Simulation summary

Q: What does rVV10 give for perovskite potassium metatantalate (remark: the highest polar mode's)?
A: The long-wavelength transverse optical (TO) phonon frequency is 523 cm-1.

Task: estimate the LAK result for samarium orthochromite (Pnma).
Answer: volume per atom 11.7 A^3/atom
Measurements on SmCrO3 (Pm-3m) find a volume of 11.50 Å³/atom (diffraction).

Q: What does PBE+D3 give for D03 Fe3Ga (Fm-3m)?
A: The spin moment at the Fe site is 2.40 μ_B.
When Fe3Ga (Fm-3m) is measured, the ordered moment is 2.18 μB (for Fe, 298 K, site D).

Task: estimate the PBE0 result for ilmenite FeTiO3 (R-3).
Answer: calculated bandgap 3.14 eV

Q: What does DD-r2SCANH with spin-orbit coupling give for SrBi2Nb2O9 (Cmc21) (on the r2SCAN structure)?
A: The calculated Eg^dir is 4.19 eV.
In the lab, it shows a band gap of 3.43 eV (orthorhombic).

Q: What does LAK give for intermetallic LaPt (Cmcm)?
A: The volume per atom is 27.0 A^3/atom.

Task: estimate the BEEF-vdW result for B1 magnesium monosulfide.
Answer: long-wavelength transverse optical (TO) phonon frequency 218 cm-1
In experiments on MgS (Fm-3m), the zone-centre TO phonon is 251 cm⁻¹ (NaCl type).

Task: estimate the DFT-PBEsol result for titanium(II) bromide (P3̄m1) (remark: it relaxed far from the starting structure; in its own antiferromagnetic order).
Answer: net spin moment 0.00 μB per atom

Q: What does BLYP give for BaEr2ZnO5 (Pnma) (remark: of the electrons alone, at long wavelengths)?
A: The real part of the refractive index is 2.09 and the birefringence is 0.0206.

Task: estimate the PBE+D3 result for CsCeCdSe₃ (cesium cerium cadmium selenide) (Cmcm).
Answer: spin moment at the Ce site 0.99 μ_B

Q: What does B3LYP give for almandine garnet Fe₃Al₂Si₃O₁₂?
A: The bulk modulus K is 165 GPa.
In the lab, it shows a bulk modulus of 176.3 GPa (almandine garnet, adiabatic).

Task: estimate the LAK result for α-zirconium (P6₃/mmc).
Answer: volume per atom 24.9 A^3/atom
As measured, it has a volume of 23.28 Å³/atom (diffraction).

Task: estimate the DFT (r2SCAN) result for α-diarsenic tritelluride.
Answer: elastic constant C33 32.0 GPa, elastic constant C44 26.6 GPa and elastic constant C66 5.7 GPa

Q: What does SCAN give for niobium triselenide (P2₁/m)?
A: The volume per atom is 22.3 A^3/atom.
As measured, it has a volume of 21.39 Å³/atom (diffraction).

Q: What does r2SCAN+D3 give for ferroelectric LiNbO3 (R3c) (remark: of the electrons alone, at long wavelengths)?
A: The real part of the refractive index is 2.22 and the birefringence is 0.0525.
In experiments on it, the refractive index is 2.23 and the size of the birefringence is 0.09 (single crystal, at 589 nm).

Q: What does r2SCANh give for MAX-phase Ti₂AlN?
A: The unit-cell edge length a is 2.964 Å and the unit-cell parameter c is 13.598 Å.
Experimentally, Ti2AlN (P63/mmc) has a = 2.99, c = 13.61 Å.